First-principles data

crystal	symmetry	observed	method	volume per atom [Å³ per atom]
Sn₈Cd₄Be₃NiP₁₆	I-4	-	r2SCAN	23
ordered Ga₀.₂₅Al₁.₇₅O₃	R-3	-	r2SCAN	9
Rb2Te5	C2/m	-	r2SCAN+rVV10	39
W₃TiRb₂O₁₂	R-3m	-	r2SCAN	15
chalcopyrite copper gallium selenide	I-42d	volume = 21.76 Å³/atom (293 K, diffraction)	r2SCANh	22
barium nickel tantalate	P-3m1	volume = 13.53 Å³/atom (diffraction)	r2SCAN	14
Zr5Sb3S	P63/mcm	-	PBEsol	20
Sc4IrIn3	P4/mmm	-	PBEsol	20
α-V2O5	Pmmn	volume = 12.80 Å³/atom (292 K, diffraction)	r2SCAN+rVV10	12
Sn₅Y₁₂S₂₈	P1	-	r2SCAN+rVV10	22
Y₂₇LiB₅₃	P-6m2	-	r2SCAN	12
AlSc₃C₄	Immm	-	r2SCAN	12
Zr₂CO	R-3m	-	r2SCAN	13
TlAsO₃	R-3	-	r2SCAN	17
GaRh₅Ta₂	Pbam	-	r2SCAN	15
HfLiON	P4/mmm	-	r2SCAN+rVV10	10
Ca2GaSnN	P21/m	-	r2SCAN	21
ordered Mg₀.₇₅Zn₀.₂₅Te	I-42m	-	r2SCAN+rVV10	32
triclinic copper(II) tungstate	-	volume = 11.10 Å³/atom (diffraction)	r2SCAN+U+rVV10	11
Sn₂Pd₈As	P4/mmm	-	LDA	15
GdLaO₂	I4₁/amd	-	r2SCAN	16
Ga₂CdGeO₆	R3	-	r2SCAN	10
orthorhombic lutetium tungstate	-	-	HSE06	21
Mg3CuZn2Sn3	P3m1	-	r2SCAN	21